DFT results

compound; symmetry; system; theory; enthalpy of formation [eV/atom]; lab value
Ti2Sb2O; P4/mmm; -; r2SCAN meta-GGA; -1.26; -
ScHfTi2N4; C2/m; -; r2SCAN meta-GGA; -2.00; -
Rb32AcTi7O31F; P1; -; r2SCANh; -2.20; -
CsTi3W4Si14N28; P-6; -; r2SCAN meta-GGA; -1.17; -
Li4Ti5O12; C2/c; -; HSE06 hybrid DFT; -2.95; -
CsIn4As3Se2; P-4m2; -; r2SCAN+rVV10; -0.66; -
NiScGa15Sn7O40; Pm; -; r2SCANh; -1.94; -
NaMoSeS; P-1; -; r2SCAN meta-GGA; -0.98; -
CaTa26C27; Fm-3m; -; r2SCAN meta-GGA; -0.66; -
YRu2; P63/mmc; -; r2SCAN meta-GGA; -0.32; -
NaHoTi2O6; Pm; spin-unpolarized; r2SCAN meta-GGA; -3.35; -
ScHf3C4; Pm-3m; -; DFT (PBEsol); -0.83; -
MgGeN2; I-42d; -; r2SCAN meta-GGA; -0.70; -
Ac2Ti3O9; I4/mcm; -; r2SCAN meta-GGA; -3.56; -
Ir2Ge3; P63/mmc; -; r2SCAN meta-GGA; -0.24; -
Rb4NaSnWO3F9; R3m; -; r2SCAN meta-GGA; -2.87; -
CuAu-ordered CuInS2; P-4m2; -; r2SCAN meta-GGA; -0.64; CuInS2 (I-42d): formation enthalpy = -221.7 kJ/mol
Tl2Sc7N6; P63/mmc; -; r2SCAN+rVV10; -1.83; -
CsRuRh3GeAs2; Cmmm; -; r2SCAN meta-GGA; -0.52; -
HfNbTe4; P2/m; -; r2SCAN meta-GGA; -0.72; -
CsRh5IrAl4Te2; Pmmm; -; r2SCAN meta-GGA; -0.93; -
Tb4Al13; Im-3m; -; r2SCAN meta-GGA; -0.40; -
Ba9Zn8C48; P-6m2; -; r2SCAN+rVV10; -0.10; -
ordered Cs0.5Rb0.5SnI3; Pmc21; -; r2SCAN+rVV10; -1.03; -
CuSi2O5; P-1; -; r2SCAN+U+rVV10; -2.46; -
normal spinel Mg2SnO4; Fd-3m; -; HSE06 hybrid DFT; -2.30; -
RbCd26S26F; Fm-3m; -; r2SCANh; -0.79; -
Sr3SiO; P63/m; -; HSE06 hybrid DFT; -1.31; -
BaMg2Cu9; R-3m; -; r2SCAN meta-GGA; -0.03; -
BeZn2Si3As6; C2; -; r2SCAN meta-GGA; -0.28; -
BaMgBeAl2N4; P42/m; -; r2SCAN meta-GGA; -1.18; -
LiLa2LuSi2O8F2; P21; -; r2SCAN meta-GGA; -3.54; -